TaH [Cccm, #66] by WC (remark: doubtful: it includes the strain energy of another functional's geometry) => energy of formation -0.23 eV/atom
MgZnS2 [I-42d] by PBEsol => energy of formation -1.11 eV/atom
SrCuBr$_4$ [I4/mcm, #140] by PBEsol (remark: doubtful) => energy of formation -1.29 eV/atom
ScInSb$_2$Te$_6$ [R3m, #160] by LDA => energy of formation -0.43 eV/atom
V$_2$Pd [P4/nmm, #129] by HSE06 (remark: doubtful: it includes the strain energy of another functional's geometry) => energy of formation -0.26 eV/atom
MgZn$_4$SSe$_4$ [I$\bar{4}$m2, #119] by MS1 (remark: doubtful: it includes the strain energy of another functional's geometry) => energy of formation -0.83 eV/atom
Li$_2$Ba$_2$ZrSe$_5$ [C2/m, #12] by PBEsol => energy of formation -1.63 eV/atom
WVSiGe3 [Amm2] by HSE06 (remark: doubtful: it includes the strain energy of another functional's geometry) => energy of formation -0.12 eV/atom
Pd3Pt2AuIn6 [Immm] by LDA (remark: doubtful: it includes the strain energy of another functional's geometry) => energy of formation -0.43 eV/atom
Sr$_2$SCl$_2$ [P$\bar{3}$m1, #164] by vdW-DF3-opt2 => energy of formation -2.55 eV/atom
Ni$_2$CuAl [Pmmm, #47] by AM05 => energy of formation -0.37 eV/atom; vs measured: Ni2CuAl (alloy, Pm-3m): formation enthalpy = -155.6 kJ/mol (high-temperature direct reaction calorimetry)
Ba$_2$SrTl$_2$AsP$_3$ [Cm, #8] by SevenNet-0 (machine-learned potential) => energy of formation -0.70 eV/atom
LaRh2Si2C [I4/mmm] by PBEsol => energy of formation -0.84 eV/atom
ZrMoRu [I4mm, #107] by HSE06 (remark: doubtful: it includes the strain energy of another functional's geometry) => energy of formation -0.13 eV/atom
In2PN [P3m1] by LDA (remark: doubtful: it includes the strain energy of another functional's geometry) => energy of formation -0.05 eV/atom
Y$_2$CoGa$_3$ [Cm, #8] by N12 => energy of formation -0.67 eV/atom